DFT results

## CoFeTi2Sb2 (space group R3m)
SevenNet-0 (machine-learned potential) results
lowest optical phonon at the zone centre (negative if imaginary): 74.74 cm⁻¹

## Pt3Hf2Ca (space group P4/mmm)
r²SCAN results
volume: 19.6 Å³/atom

## Al5CoGd (space group P4/mmm)
GGA-PBEsol results
energy of formation: -0.48 eV/atom

## lacunar spinel GaNb4S8
r²SCAN results
volume: 19.4 Å³/atom
expt.: volume 19.15 Å³/atom (50 K, diffraction)

## Al12Y (space group Fm-3m)
PET-MAD-S 1.6 (machine-learned potential) results
lowest optical phonon at the zone centre (negative if imaginary): -53.70 cm⁻¹

## VSrSbO6 (space group P-1), 67% unlike-species pairs, P-1 ordering
r²SCAN results
volume: 14.0 Å³/atom

## Sc3ZrAu2 (space group P4/mmm)
r²SCAN results
energy of formation: -0.59 eV/atom

## D1a Ni4W
DFT-LDA results
remark: doubtful: it includes the strain energy of another functional's geometry
energy of formation: -0.15 eV/atom